Calculated properties

CuO (space group Fm-3m) by GGA-PBE (remark: doubtful) -> DOS near EF (about ±0.2 eV) 0.761 states/eV per atom, Fermi velocity averaged over the Fermi surface 4.534 10⁵ m/s, Hill-averaged shear modulus GH 34.40 GPa, polycrystalline Young's modulus (Hill) 96.95 GPa, elastic tensor component C11 204.8 GPa, elastic tensor component C12 164.4 GPa; vs experiment: CuO (C2/c): shear modulus = 47 GPa (polycrystal, measured elastic data extrapolated to full density), Young's modulus = 125 GPa (polycrystal, measured elastic data extrapolated to full density)
Sn2GePb5 (space group Pmm2) by LDA -> DOS near EF (about ±0.2 eV) 0.217 states/eV per atom
TaPtAl2 (space group I4/mmm), constrained to the TaNiAl2 lattice by GGA-PBEsol -> DOS near EF (about ±0.2 eV) 0.487 states/eV per atom, Fermi velocity averaged over the Fermi surface 4.146 10⁵ m/s
ordered K0.5Na0.5TaSe3 (space group P4/mmm) by r²SCAN (remark: doubtful) -> DOS near EF (about ±0.2 eV) 0.333 states/eV per atom
Gd2SeP (space group R-3m) by GGA-PBEsol (remark: doubtful) -> DOS near EF (about ±0.2 eV) 0.520 states/eV per atom
CaTiO2Te (space group P3m1), +6.75% shear strain between [0001] and [1-100] by GGA-PBE -> DOS near EF (about ±0.2 eV) 0.230 states/eV per atom, elastic strain energy 8.891 meV/atom, shearing stress 2.261 GPa
PdNiSi (space group F-43m) by r²SCAN -> DOS near EF (about ±0.2 eV) 0.562 states/eV per atom, Fermi velocity averaged over the Fermi surface 7.211 10⁵ m/s
CrZn2Te3 (space group Imm2) by GGA-PBE -> DOS near EF (about ±0.2 eV) 0.422 states/eV per atom, spin polarisation of the electronic states near the Fermi level 100 %, maximum atom-resolved spin moment 3.628 μB
Ge3C (space group C2/m), under biaxial strain of +2% in the (010) plane by GGA-PBE -> DOS near EF (about ±0.2 eV) 0.095 states/eV per atom, elastic strain energy 8.509 meV/atom, average in-plane normal stress (+ tensile, − compressive) 3.718 GPa
Hf2TiMoN4 (space group P4mm), under 6 GPa pressure by GGA-PBE -> DOS near EF (about ±0.2 eV) 0.477 states/eV per atom
PtRu2Ni (space group P-6m2) by GGA-PBE -> DOS near EF (about ±0.2 eV) 1.345 states/eV per atom, Fermi velocity averaged over the Fermi surface 2.949 10⁵ m/s, direction-averaged Drude plasma frequency 5.612 eV, ωp (basal plane) 5.941 eV, ħω_p,c 4.888 eV, ρ0λ averaged over transport directions 6.767 10⁻¹⁶ Ω m²
InBi (space group Fm-3m) by SCAN -> DOS near EF (about ±0.2 eV) 0.616 states/eV per atom, Fermi velocity averaged over the Fermi surface 11.07 10⁵ m/s
TiN, uniaxial [110] strain of -1% by GGA-PBEsol -> DOS near EF (about ±0.2 eV) 0.401 states/eV per atom, Fermi velocity averaged over the Fermi surface 7.324 10⁵ m/s, elastic strain energy 1.331 meV/atom, axial stress under uniaxial loading (tensile positive) -4.658 GPa
Co2NiAl (space group Pmmm), on the lattice of Co2PtAl by GGA-PBE -> DOS near EF (about ±0.2 eV) 1.422 states/eV per atom, Fermi velocity averaged over the Fermi surface 1.875 10⁵ m/s, spin polarisation of the electronic states near the Fermi level -73.07 %, maximum atom-resolved spin moment 1.292 μB
MnP (space group P6_3/mmc) by r²SCAN (remark: not the ground state) -> DOS near EF (about ±0.2 eV) 0.551 states/eV per atom, Fermi velocity averaged over the Fermi surface 4.395 10⁵ m/s, spin polarisation of the electronic states near the Fermi level -32.75 %, maximum atom-resolved spin moment 3.071 μB; vs experiment: MnP (Pnma): ordered moment = 1.3 μB (for Mn)
TaNbN2 (space group C2/m) by r²SCAN -> DOS near EF (about ±0.2 eV) 0.299 states/eV per atom
NiAs-type CrTe (space group P6_3/mmc) by GGA-PBEsol -> DOS near EF (about ±0.2 eV) 0.730 states/eV per atom, Fermi velocity averaged over the Fermi surface 3.656 10⁵ m/s, spin polarisation of the electronic states near the Fermi level 42.45 %, maximum atom-resolved spin moment 2.984 μB; vs experiment: ordered moment = 2.45 μB (NiAs type, for Cr)
TlPb2 (space group P6/mmm) by r²SCAN -> DOS near EF (about ±0.2 eV) 0.486 states/eV per atom
TiPtSSe3 (space group P3m1) by GGA-PBE -> DOS near EF (about ±0.2 eV) 0.294 states/eV per atom
C15 ZrFe2, uniaxial [110] strain of -0.75% by GGA-PBE -> DOS near EF (about ±0.2 eV) 0.697 states/eV per atom, spin polarisation of the electronic states near the Fermi level -13.41 %, maximum atom-resolved spin moment 1.904 μB; vs experiment: unstrained ZrFe2 (MgCu2 type, Fd-3m): ordered moment = 1.56 μB (for Fe)
CoAuCu (space group P3m1), under 7.5 GPa pressure by PW91 -> DOS near EF (about ±0.2 eV) 0.859 states/eV per atom, maximum atom-resolved spin moment 1.742 μB
ordered CoNiSi0.5Ge0.5 (space group P3m1) by GGA-PBE -> DOS near EF (about ±0.2 eV) 0.752 states/eV per atom, spin polarisation of the electronic states near the Fermi level -6.96 %, maximum atom-resolved spin moment 0.101 μB
CuCdInO3 (space group P3m1), at 15 GPa by r²SCAN -> DOS near EF (about ±0.2 eV) 0.309 states/eV per atom
LaNi2Ge2 (space group I4/mmm) by LAK -> DOS near EF (about ±0.2 eV) 0.762 states/eV per atom